Computed values

formula  space group  system  theory  remark  theoretical band gap [eV]  experiment
CdZnIn4O8  R3m  -0.8% biaxial strain in the (0001) plane  PBEsol  -  0.41  -
FePdNi  I4mm  -  HSE06  -  0.00  -
rutile-type CaCl2  -  -  B3PW91  -  7.26  CaCl2 (Pnnm): band gap = 10.5 eV (single crystal, XPS and quantum yield)
K4OBrI  I4mm  -  HSE06  -  2.34  -
Br  P21/c  -  HSE06+D3(BJ)  -  2.81  -
K2LaYO4  P2/m  -  TASK  -  5.26  -
PbGe  Cm  on the lattice of SnGe  HSE03  -  0.00  -
hexagonal ZnS  -  +4.5% shear strain between [0001] and [11-20]  AM05  -  2.11  unstrained ZnS (2H, P63mc): band gap = 3.91 eV (2 K, gap at Gamma)
SrPdMnGe2  F222  -  PBEsol+DMFT  -  0.00  -
BaSrMg4Ag6  P6/mmm  +3% biaxial strain in the (10-10) plane  OFR2  -  0.00  -
Ba4As2HBr  R-3m  -  rSCAN  -  1.48  -
Al3BP4  P-4m2  on the lattice of Ga3BP4  vdW-DF3-opt1  -  0.89  -
Ca3SiO5  P-43m  -  AM05  -  3.63  -
β-BaZrP2O8  -  -  HSE06  -  5.76  -
Au2SnSSe2  Cmc21  on the lattice of Ag2SnSSe2  r2SCAN0  doubtful  1.11  -
Bi2O2Se  I4/mmm  -  HSE06  -  1.15  -
MgSiO3  Ibam  +2.25% shear strain between [001] and [010]  HSE06  -  6.13  unstrained MgSiO3 (enstatite, Pbca): band gap = 8.8 eV (300 K, normal-incidence specular reflectance)
In2GaBSb2As2  Pmm2  on the lattice of In2GaBSb2P2  r²SCAN  -  0.00  -
Ti3Ru  P4/mmm  -  HSE06  -  0.00  -
RbK2LaBr6  R3  -0.5% biaxial strain in the (0001) plane  r²SCAN  -  4.58  -
PtTe2  P-3m1  +2.25% shear strain between [1-100] and [11-20]  HSEsol  -  0.00  PtTe2 (1T monolayer, P-3m1): band gap = 0.51 eV (monolayer, film, scanning tunneling spectroscopy)
wurtzite BeSe  P63mc  +1.5% shear strain between [1-100] and [11-20]  GW (G₀W₀@r2SCAN)  -  4.52  unstrained BeSe (adamantine, F-43m): band gap = 4.3 eV (300 K)
TaWMo2N4  P-3m1  at 12 GPa  HSE06  -  0.00  -
Ba2NF  R-3m  +2.4% biaxial strain in the (0001) plane, other dimensions held  optB88-vdW  -  1.01  -
MgCd2HgTe4  Pm  -  PBEsol+SOC  -  0.18  -
FeB-type ZrSi  -  -  OFR2  -  0.00  band gap = 0 eV (B27, metallic, no gap)
Ba2ErSbO6  Fm-3m  -  HSE06  doubtful: the run may have ended in a false, metastable or unconverged electronic or spin state  0.00  -
TiO2  Fd-3m  -  LDA  -  3.27  TiO2 (phase not stated): band gap = 3.05 eV (above 800 K)
stannite Ag2ZnSiSe4  -  -  HSE06  -  1.43  -
W5Cu  P4/mmm  -  HSE12s  -  0.00  -
Li2Al2SeTe3  P3m1  on the lattice of In2Al2SeTe3  rVV10  -  0.00  -
Ga2Se2Te  I41md  -1.5% biaxial strain in the (110) plane  PBEsol  -  1.49  -